DFT results

When K5CuSb2 in R-3m is calculated with sX-LDA, the calculated electronic band gap is 0.88 eV.
When tetragonal Ti5Ta4Pt in #123 is calculated with HSE, the calculated electronic band gap is 0.00 eV.
We ran rVV10 on C18H18Br2N2O2 in P-1 (at 1 GPa) and found that its calculated electronic band gap is 3.19 eV.
We ran GGA-PBEsol on Ca4Al4P4CN3 in I4mm and found that its calculated electronic band gap is 0.00 eV.
We ran HSE on monoclinic Ag2CdSiSe3Te in #8 and found that its calculated electronic band gap is 1.21 eV.
We ran HSE12s on triclinic SrAu2GeS2Se2 in #1 (remark: doubtful: the cells may differ in a second way, such as a distortion that only some of them made, so their differences needn't come from the stated change) and found that its calculated electronic band gap is 2.41 eV.
When orthorhombic PdNi2CoIn2 in #65 is calculated with vdW-DF-C09, the calculated electronic band gap is 0.00 eV.
We ran PBEsol+SOC on tetragonal ScMnCu2 in #123 and found that its calculated electronic band gap is 0.00 eV.
We ran TASK on trigonal WMo2S2Se2Te2 in #156 (remark: doubtful: the smearing may have much effect on the result) and found that its calculated electronic band gap is 0.00 eV.
We ran HSE on orthorhombic MgAl2Te4 in #40 and found that its calculated electronic band gap is 1.73 eV.
When rhombohedral LiNGeO in #148 is calculated with PBE0, the calculated electronic band gap is 3.25 eV.
When monoclinic NiVO4 in #12 (-1.5% uniaxial strain along [010]) is calculated with GGA-PBEsol, the calculated electronic band gap is 0.00 eV.
When rhombohedral CsPbBr3 in #167 is calculated with GGA-PBEsol, the calculated electronic band gap is 1.75 eV.
When monoclinic SrHg2Sn2 in #11 is calculated with HSE, the calculated electronic band gap is 0.00 eV.
We ran HSE06+D3 on CAl4Cl6O in R3m and found that its calculated electronic band gap is 3.44 eV.
When Mn2AlB2 MAB phase (+1% uniaxial strain along [001]) is calculated with HSE, the calculated electronic band gap is 0.00 eV. In experiments on unstrained Mn2AlB2 (Cmmm), the band gap is 0 eV (metallic, no gap).
We ran HSE on monoclinic Pt2Ge2TeSe in #4 (+1% uniaxial strain along [010]) and found that its calculated electronic band gap is 0.52 eV.
We ran SCAN+rVV10 on tetragonal Co3NiCu2 in #99 (-0.5% biaxial strain in the (001) plane) and found that its calculated electronic band gap is 0.00 eV.
When orthorhombic RuFeIr4 in #47 is calculated with LDA, the calculated electronic band gap is 0.00 eV.
We ran GFN1-xTB (tight binding) on orthorhombic NbW2MoS8 in #25 and found that its calculated electronic band gap is 0.00 eV.
When monoclinic SrO4 in #10 (on the lattice of CaO4) is calculated with rev-vdW-DF2, the calculated electronic band gap is 0.00 eV.
When MgZn4S4Se in Imm2 is calculated with HSE, the calculated electronic band gap is 3.23 eV.
We ran r²SCAN+D3(BJ) on triclinic C6H5BrN2 in #2 (at 2 GPa) and found that its calculated electronic band gap is 2.01 eV.
When hexagonal Bi3O in #193 is calculated with HSE12s+SOC, the calculated electronic band gap is 0.00 eV.